compound	symmetry	system	functional	result	experimental value
FeAl	Imma	-	r2SCAN+SOC	electronic density of states near the Fermi level (within about 0.2 eV) 0.571 states/eV per atom; largest local magnetic moment (spin contribution) 2.378 μ_B; magnitude of the largest atomic orbital magnetic moment 0.054 μ_B	FeAl (Pm-3m): ordered moment = 0 μB (for Fe)
trigonal Ge3 S1 Te5	P3m1, No. 156	on the lattice of Zr3STe5	rVV10	electronic density of states near the Fermi level (within about 0.2 eV) 0.798 states/eV per atom	-
B2 IrAl	Pm-3m	+2.25% biaxial strain in the (110) plane, other dimensions held	M06-SX	electronic density of states near the Fermi level (within about 0.2 eV) 0.136 states/eV per atom; energy difference ΔE with respect to the unstrained lattice 22.82 meV per atom; average in-plane normal stress (+ tensile, − compressive) 12.08 GPa	-
rhombohedral Cu1 Ga1 O6 W2	R3, No. 146	+1.6% biaxial strain in the (0001) plane	rev-vdW-DF2	electronic density of states near the Fermi level (within about 0.2 eV) 0.555 states/eV per atom	-
WC-type HfS	-	+1.2% biaxial strain in the (11-20) plane	MS2	electronic density of states near the Fermi level (within about 0.2 eV) 0.057 states/eV per atom; energy difference ΔE with respect to the unstrained lattice 4.127 meV per atom; average in-plane normal stress (+ tensile, − compressive) 3.667 GPa	-
monoclinic Ba1 Pd2 Sn2	C2/m, No. 12	+1.6% uniaxial strain along [100]	r2SCAN+SOC	electronic density of states near the Fermi level (within about 0.2 eV) 0.515 states/eV per atom	-
Cu4As	I4/m	-1.2% uniaxial strain along [110]	SOGGA11	electronic density of states near the Fermi level (within about 0.2 eV) 0.328 states/eV per atom; energy difference ΔE with respect to the unstrained lattice 0.624 meV per atom; σ (uniaxial, tension positive) -0.871 GPa	-
rock-salt ScSe	Fm-3m	+1.5% biaxial strain in the (110) plane	HSE06 hybrid DFT	electronic density of states near the Fermi level (within about 0.2 eV) 0.485 states/eV per atom; average vF 8.186 10⁵ m/s; energy difference ΔE with respect to the unstrained lattice 4.430 meV per atom; average in-plane normal stress (+ tensile, − compressive) 2.095 GPa	-